## vanadium diarsenide [P6_222]
MACE-MPA-0 (machine-learned potential) results
mean atomic volume: 15.1 Å3/atom

## GeZr2SiO8 [I-4]
SevenNet-0 (machine-learned potential) results
mean atomic volume: 10.5 Å3/atom

## Sn2Cu2Th [P4/nmm]
r²SCAN results
mean atomic volume: 20.8 Å3/atom

## AgCo2 [P4/mmm]
GGA-PBEsol results
mean atomic volume: 16.0 Å3/atom

## VZr2HfN4 [Pmm2], spins alternating (100) planes
GGA-PBE results
mean atomic volume: 11.4 Å3/atom

## ReVHf [Imma], -1% uniaxial strain along [100]
GGA-PBEsol results
mean atomic volume: 16.2 Å3/atom

## TiSi4C5 [R3m]
PET-MAD-S 1.6 (machine-learned potential) results
mean atomic volume: 10.9 Å3/atom

## wurtzite gallium(III) arsenide, -1.5% uniaxial strain along [11-20]
PET-MAD-S 1.6 (machine-learned potential) results
mean atomic volume: 22.6 Å3/atom
measured: unstrained GaAs (F-43m): volume = 22.59 Å³/atom (diffraction)

## GaIn2As3 [Imm2]
GGA-PBEsol results
mean atomic volume: 26.3 Å3/atom

## Zn3CdS2Se2 [P3m1], +2.4% uniaxial strain along [1-100]
Stillinger-Weber (force field) results
mean atomic volume: 22.6 Å3/atom

## MoReS4 [Pm], -1% uniaxial strain along [100]
r²SCAN+D3(BJ) results
mean atomic volume: 17.6 Å3/atom

## NiPtCoFe [Pm], -0.75% uniaxial strain along [100]
EAM (force field) results
mean atomic volume: 11.8 Å3/atom